Simulation summary

Task: estimate the GGA-PBEsol result for monoclinic Ag2CO3 (-0.8% [010] uniaxial strain).
Answer: volume 12 Å³/atom
In experiments on unstrained Ag2CO3 (P21/m), the volume is 12.57 Å³/atom (diffraction).

Q: What does r²SCAN give for tetragonal ordered Sn0.5Ge0.5C3 in P-42m, No. 111?
A: The volume is 9 Å³/atom.

Q: What does GGA-PBE give for Heusler FeRu2Si?
A: The volume is 13 Å³/atom.

Task: estimate the PET-OMAD-S (machine-learned potential) result for Cd3HgTe4 in P3m1.
Answer: volume 34 Å³/atom

Task: estimate the GGA-PBEsol result for hexagonal VHf in P-6m2, No. 187 (at 20 GPa).
Answer: volume 16 Å³/atom

Q: What does GGA-PBEsol give for monoclinic CoFeSb4 in P2/m, No. 10?
A: The volume is 19 Å³/atom.

Q: What does GGA-PBEsol give for trigonal Cd4SSe2Te in P3m1, No. 156 (P3m1 atomic arrangement with 20% mixed pairs)?
A: The volume is 29 Å³/atom.

Task: estimate the PET-OMAD-S (machine-learned potential) result for hexagonal NbSiC2 in P6_3mc, No. 186 (at 12 GPa).
Answer: volume 12 Å³/atom

Q: What does PET-OMAD-S (machine-learned potential) give for Ni2Ga3 in P-3m1?
A: The volume is 14 Å³/atom.
In the lab, it shows a volume of 13.89 Å³/atom (diffraction).

Q: What does GGA-PBEsol give for cubic ordered W0.5Mo0.5O3 in Fm-3m, No. 225 (+1.2% isotropic strain within the (001) plane)?
A: The volume is 14 Å³/atom.

Q: What does r2SCAN+D3(BJ) give for orthorhombic MoW2NbS8 in Pmm2, No. 25 (+1% isotropic strain within the (010) plane)?
A: The volume is 18 Å³/atom.

Task: estimate the GGA-PBE result for MoRuSe2Te2 in P2/m.
Answer: volume 22 Å³/atom

Task: estimate the GGA-PBEsol result for tetragonal InAg6Si in P4/mmm, No. 123.
Answer: volume 17 Å³/atom

Task: estimate the MACE-MPA-0 (machine-learned potential) result for trigonal In2BP3 in P3m1, No. 156.
Answer: volume 22 Å³/atom

Q: What does SevenNet-l3i5 (machine-learned potential) give for tetragonal NbO2 in I4_1/amd, No. 141?
A: The volume is 13 Å³/atom.
Experiment gives NbO2 (I41/a) a volume of 11.69 Å³/atom (diffraction).

Task: estimate the PET-OMAD-S+D3(BJ) (machine-learned potential) result for rhombohedral ZnGeN2 in R3m, No. 160 (-2% [0001] uniaxial strain).
Answer: volume 11 Å³/atom
In the lab, unstrained ZnGeN2 (Pna21) shows a volume of 11.40 Å³/atom (diffraction).

Task: estimate the LDA result for tetragonal ZrS in P4/nmm, No. 129 (+2% isotropic strain within the (100) plane).
Answer: volume 17 Å³/atom
As measured, unstrained ZrS (P4/nmm) has a volume of 19.88 Å³/atom (diffraction).

Task: estimate the r²SCAN result for orthorhombic Si4C3Ge in Amm2, No. 38 (-1% [001] uniaxial strain).
Answer: volume 13 Å³/atom

Task: estimate the SevenNet-l3i5 (machine-learned potential) result for orthorhombic CrTiN2 in Pmm2, No. 25.
Answer: volume 9 Å³/atom

Q: What does SevenNet-0 (machine-learned potential) give for rhombohedral Hf2InLiO6 in R3, No. 146?
A: The volume is 12 Å³/atom.

Q: What does LDA give for tetragonal Pd3As in I-4, No. 82?
A: The volume is 15 Å³/atom.

Task: estimate the GGA-PBEsol result for cubic BiFeSrPbO6 in F-43m, No. 216 (remark: not the ground state).
Answer: volume 13 Å³/atom

Q: What does MACE-MPA-0 (machine-learned potential) give for cubic WNiPb2O6 in Fm-3m, No. 225 (-1% [001] uniaxial strain)?
A: The volume is 13 Å³/atom.

Task: estimate the MACE-MPA-0 (machine-learned potential) result for cubic TiPbO3 in Pm-3m, No. 221 (initial space group: Pm-3m).
Answer: volume 13 Å³/atom
When TiPbO3 (P4mm) is measured, the volume is 12.66 Å³/atom (90 K, diffraction).